- Ti2VAlC2 (space group P63mc): DFT (PBEsol) electron-phonon resistivity at 300 K 30.0 μΩ-cm
- trigonal BaSi2, +1.5% biaxial strain in the (0001) plane, other dimensions held: r2SCAN meta-GGA electron-phonon resistivity at 300 K 36.1 μΩ-cm
- Mg2Sc2Cu3 (space group R-3m): r2SCAN meta-GGA electron-phonon resistivity at 300 K 29.4 μΩ-cm
- AuTiZr2 (space group P4/mmm), on the lattice of Zr2TiCu: DFT (PBEsol) electron-phonon resistivity at 300 K 52.4 μΩ-cm
- MoAlNb2 (space group P4/mmm): DFT (PBEsol) electron-phonon resistivity at 300 K 40.2 μΩ-cm
- Nb2TiZrN2 (space group Pm), on the lattice of ZrTiMo2N2: DFT (PBEsol) electron-phonon resistivity at 300 K 28.7 μΩ-cm
- Ti2NbAl5 (space group Pmmm): r2SCAN meta-GGA electron-phonon resistivity at 300 K 13.8 μΩ-cm
- Al7Ag (space group C2/m): DFT (PBEsol) electron-phonon resistivity at 300 K 6.6 μΩ-cm
- Sn2Pd3S2 (space group R-3m): DFT (PBEsol) electron-phonon resistivity at 300 K 100.4 μΩ-cm
- Mo2VTi2 (space group R-3m): DFT (PBEsol) electron-phonon resistivity at 300 K 44.4 μΩ-cm
- AlCu2Mg2 (space group Immm), on the lattice of Mg2Pd2Al: DFT (PBEsol) electron-phonon resistivity at 300 K 7.7 μΩ-cm
- Al7ZnSr2 (space group P-4m2): r2SCAN meta-GGA electron-phonon resistivity at 300 K 18.8 μΩ-cm
- PdTeSe (space group Pmn21): r2SCAN meta-GGA electron-phonon resistivity at 300 K 57.3 μΩ-cm
- CoNi2CuAl4 (space group Pmmm): r2SCAN meta-GGA electron-phonon resistivity at 300 K 11.0 μΩ-cm
- V3WRu2 (space group P4/mmm): r2SCAN meta-GGA electron-phonon resistivity at 300 K 61.4 μΩ-cm
- In2Ir (space group Fm-3m): r2SCAN meta-GGA electron-phonon resistivity at 300 K 7.8 μΩ-cm
- orthorhombic NiGe: r2SCAN meta-GGA electron-phonon resistivity at 300 K 11.0 μΩ-cm [experimental value: NiGe (Pnma): resistivity = 22 μΩ cm (film, 295 K)]
- Cu3Pd2Ba (space group P6/mmm): DFT (PBEsol) electron-phonon resistivity at 300 K 10.8 μΩ-cm
- Zn2Sr3Ca (space group P4mm): r2SCAN meta-GGA electron-phonon resistivity at 300 K 26.9 μΩ-cm
- AuTi6Te2 (space group P-62m): r2SCAN meta-GGA electron-phonon resistivity at 300 K 61.0 μΩ-cm
- SnZn2CuSr (space group Imm2): DFT (PBEsol) electron-phonon resistivity at 300 K 18.5 μΩ-cm
- ZnAg3Sc2Mg2 (space group P-4m2): DFT (PBEsol) electron-phonon resistivity at 300 K 18.6 μΩ-cm
- Al4PdSi (space group R-3m): DFT (PBEsol) electron-phonon resistivity at 300 K 14.5 μΩ-cm
- Cu3Ru2 (space group I4/mmm): r2SCAN meta-GGA electron-phonon resistivity at 300 K 24.9 μΩ-cm
- Pd5CdP (space group P4/mmm): DFT (PBEsol) electron-phonon resistivity at 300 K 10.6 μΩ-cm
- IrPt5Ge2Si (space group Amm2): DFT (PBEsol) electron-phonon resistivity at 300 K 37.6 μΩ-cm
- Al5Ir3 (space group P2/m): r2SCAN meta-GGA electron-phonon resistivity at 300 K 29.2 μΩ-cm
- CuTiMg2 (space group I4/mmm), on the lattice of Mg2ZrCu: DFT (PBEsol) electron-phonon resistivity at 300 K 48.8 μΩ-cm
- Mg4SrRb (space group F-43m), on the lattice of BaSrMg4: DFT (PBEsol) electron-phonon resistivity at 300 K 30.2 μΩ-cm
- PdPtSi2 (space group Pmc21): DFT (PBEsol) electron-phonon resistivity at 300 K 19.7 μΩ-cm
- NbTaSi3C5 (space group P3m1), at 1.5 GPa: r2SCAN meta-GGA electron-phonon resistivity at 300 K 167.7 μΩ-cm
- Al2GaCo (space group Cmcm): r2SCAN meta-GGA electron-phonon resistivity at 300 K 19.7 μΩ-cm